Simulation summary

With HSE06@PBE, we obtain for Li₂NbO₆Sb (No. 146) (ordered, space group R3, 54% unlike pairs) a calculated VBM–CBM gap of 5.2 eV.
With PBEsol, we obtain for InN₄Sc₂Y (No. 139) (+2.25% [100] uniaxial strain) a lowest ω_opt(Γ) (< 0 if imaginary) of 23.28 cm-1.
When Co (Fm-3m) is measured, the volume is 11.13 Å³/atom (291 K, diffraction). With PBEsol, we obtain for dhcp Co (P63/mmc) an average volume per atom of 10 Å³ per atom.
Calculations on half-Heusler PdSbY (No. 216) with PBEsol yield a G_H of 48.86 GPa, a Hill-averaged Young's modulus of 125.9 GPa, a stiffness matrix element C11 of 160.2 GPa, a stiffness matrix element C12 of 68.91 GPa and a stiffness matrix element C44 of 51.14 GPa.
Calculations on KO₆YZr₂ (No. 123) with HSE06@PBE yield a calculated direct band gap of 4.942 eV.
When unstrained SnS (orthorhombic distorted rocksalt) is measured, the band gap is 1.1 eV. Calculations on β-SnS (Cmcm) (-2.4% uniaxial strain along [001]) with rev-vdW-DF2 (remark: doubtful: the gap is so narrow that the bands may be crossed or inverted) yield a calculated VBM–CBM gap of 0.0 eV.
Calculations on In2Ga2Al3P7 (I-4m2) (-2% uniaxial strain along [001]) with PBEsol yield an average Poisson strain of 0.695 %.
Calculations on pre-perovskite PbTiO3 (I4/m) (-2% uniaxial strain along [001]) with PET-MAD-S 1.6 (machine-learned potential) yield a total energy per atom referenced to zero strain of 2.847 meV per atom and a stress along the uniaxial loading direction (positive for tension) of -3.112 GPa.